DFT results

crystal; space group; case; method; remark; result; lab value
Cu2SnS3; Cc; -; DFT-PBEsol; -; E_f -0.37 eV/atom; formation enthalpy -0.456 eV per atom (from its formation enthalpy from sulphides)
monoclinic ordered Hf0.125Ti0.875Si; Pm; uniaxial strain ∥ [010]: +1%, transverse dimensions constant; DFT (r2SCAN); -; "⟨d_NN⟩ 2.497 angstrom; shortest Hf–neighbor distance in the first coordination shell 2.631 angstrom; longest center-to-vertex distance in the Hf coordination polyhedron 2.819 angstrom"; -
orthorhombic ordered K0.5Li0.5AuS; Amm2; -; HSE06@PBE; -; computed smallest direct gap 3.008 eV; -
rock-salt NbC; Fm-3m; -; rev-vdW-DF2; without LO-TO splitting; maximum zone-center phonon frequency (no LO-TO splitting) 529 cm-1; zone-centre TO phonon 17 THz (zone-centre optical mode, TO and LO not distinguished)
trigonal ordered GaTe0.25Se0.75; P3m1; -; HSE06@PBE; -; computed smallest direct gap 0.847 eV; -
monoclinic ordered Si0.5Sn0.5; Cm; -; PET-OMAD-S (machine-learned potential); -; atomic volume 26.7 Å³ per atom; -
InGaY2N4; P-42m; -0.75% biaxial strain in the (100) plane; PBE0@PBE; -; computed band gap E_g 2.22 eV; -
Sc2InAlN4; Pmmm; -1.5% biaxial strain in the (001) plane; DFT-PBEsol; -; atomic volume 10.7 Å³ per atom; -
monoclinic ordered CaSe0.75Te0.25; Cm; -; PBEsol+D3(BJ); doubtful: it includes the strain energy of another functional's geometry; E_f -1.57 eV/atom; -
HfTi3Si4; Pmmm; +4.5% biaxial strain in the (001) plane; DFT (r2SCAN); -; "density of states within about 0.2 eV of the Fermi energy 0.555 states/eV per atom; strain-induced change in total energy 30.82 meV atom⁻¹; average of the two in-plane principal stresses (tension taken as positive) 6.583 GPa"; -
monoclinic HfSiN2O; Cc; -; DFT (r2SCAN); -; electron band mass 0.53 mₑ; -
trigonal Hg2AsBr; P3m1; -; PET-MAD-S 1.6 (machine-learned potential); without LO-TO splitting; maximum zone-center phonon frequency (no LO-TO splitting) 201 cm-1; -
elpasolite Cs2LiLuCl6; -; -; DFT-PBEsol; -; ε_s 9.7; -
trigonal CaMn2P2; P-3m1; spin-restricted; DFT-PBEsol; -; computed band gap E_g 0.00 eV; -
orthorhombic Cd2MnS3; Imm2; under uniaxial strain of +1.5% in the [010] direction; DFT-PBEsol; -; "lattice parameter a 4.053 angstrom; unit cell dimension b 12.28 angstrom; c-axis length 5.631 angstrom; density ρ 4.457 g cm⁻³; ⟨d_NN⟩ 2.427 angstrom; shortest S–neighbor distance in the first coordination shell 2.375 angstrom"; -
orthorhombic ordered Ge0.5Si0.5O2; C222_1; under uniaxial strain of +1% in the [001] direction; DFT-PBEsol; -; "lattice parameter a 7.037 angstrom; unit cell dimension b 7.041 angstrom; c-axis length 7.067 angstrom; density ρ 3.124 g cm⁻³; ⟨d_NN⟩ 1.660 angstrom; shortest Ge–neighbor distance in the first coordination shell 1.759 angstrom"; -